Task: estimate the LDA result for InAlO3 (space group R32) (+1.5% uniaxial strain along [1-100]).
Answer: volume per atom 10.4 Å³/atom

Task: estimate the MACE-MPA-0 (machine-learned potential) result for Hf4Zr3Sn (space group Pmm2) (-1.5% uniaxial strain along [010]).
Answer: volume per atom 22.5 Å³/atom

Q: What does PBEsol give for ordered Si0.5Ge0.5 (space group P3m1)?
A: The volume per atom is 21.4 Å³/atom.

Q: What does SevenNet-l3i5 (machine-learned potential) give for Fe5Co3Ni2 (space group Cmmm) (+1% biaxial strain in the (001) plane)?
A: The volume per atom is 11.3 Å³/atom.

Task: estimate the CHGNet 0.3.0 (machine-learned potential) result for Pb2SSe (space group R-3m).
Answer: volume per atom 28.6 Å³/atom

Task: estimate the PBE result for NaNbO2S (space group P4/mmm).
Answer: volume per atom 15.7 Å³/atom

Task: estimate the PET-OMat-S (machine-learned potential) result for rutile titanium dioxide (space group P42/mnm) (-2% biaxial strain in the (001) plane).
Answer: volume per atom 10.4 Å³/atom
Experiment gives unstrained TiO2 (P42/mnm) a volume of 10.40 Å³/atom (diffraction).

Q: What does MACE-MPA-0 (machine-learned potential) give for Zn2HfSnO6 (space group R3) (-2% biaxial strain in the (0001) plane)?
A: The volume per atom is 11.6 Å³/atom.

Task: estimate the PBEsol result for La2RuGaO6 (space group I4/m).
Answer: volume per atom 11.9 Å³/atom

Task: estimate the PET-OMat-S (machine-learned potential) result for Cu2HgSiSe4 (space group I-4) (at 2 GPa).
Answer: volume per atom 22.6 Å³/atom

Task: estimate the PBE result for NaGe3P3 (space group Pmc21) (-1% biaxial strain in the (001) plane).
Answer: volume per atom 23.2 Å³/atom
Measurements on unstrained NaGe3P3 (Pmc21) find a volume of 22.51 Å³/atom (93 K, diffraction).

Task: estimate the PBE+D3 result for LiNaClBr (space group R3m) (-1.5% biaxial strain in the (0001) plane).
Answer: volume per atom 20.9 Å³/atom

Task: estimate the PET-OMAD-S (machine-learned potential) result for WReO6 (space group Cmmm).
Answer: volume per atom 14.8 Å³/atom

Q: What does LDA give for HfSnO4 (space group Cmmm) (-1.5% biaxial strain in the (001) plane)?
A: The volume per atom is 11.9 Å³/atom.

Q: What does MACE-MPA-0 (machine-learned potential) give for Ba2SbNbO6 (space group P4/mmm)?
A: The volume per atom is 15.5 Å³/atom.

Task: estimate the PBEsol result for LiMoSO (space group R3m) (at 10 GPa).
Answer: volume per atom 10.8 Å³/atom

Q: What does MS2 give for CuPt-ordered In0.5Al0.5P?
A: The volume per atom is 22.9 Å³/atom.

Q: What does PET-OMat-S (machine-learned potential) give for NbWRu2O8 (space group P2/m) (+0.8% biaxial strain in the (100) plane) (remark: doubtful: it relaxed to a cell whose proportions differ from the given one's by over 8%)?
A: The volume per atom is 11.5 Å³/atom.

Q: What does PBE+D3(BJ) give for CdSn3O4 (space group Pmm2) (at 6 GPa)?
A: The volume per atom is 15.3 Å³/atom.

Q: What does PBE give for MgCd2Zn2O5 (space group C2/m)?
A: The volume per atom is 11.6 Å³/atom.

Task: estimate the r2SCAN result for Ta2MoHg (space group Fm-3m).
Answer: volume per atom 17.8 Å³/atom

Q: What does GFN1-xTB (tight binding) give for W3S5Se (space group Cm) (+2% biaxial strain in the (001) plane)?
A: The volume per atom is 17.8 Å³/atom.

Q: What does PBE give for Cd3S2Se (space group P3m1) (+0.75% biaxial strain in the (0001) plane)?
A: The volume per atom is 27.3 Å³/atom.

Task: estimate the PBEsol result for Cu (copper) (space group I4/mmm).
Answer: volume per atom 11.4 Å³/atom
Measurements on Cu (Fm-3m) find a volume of 11.81 Å³/atom (diffraction).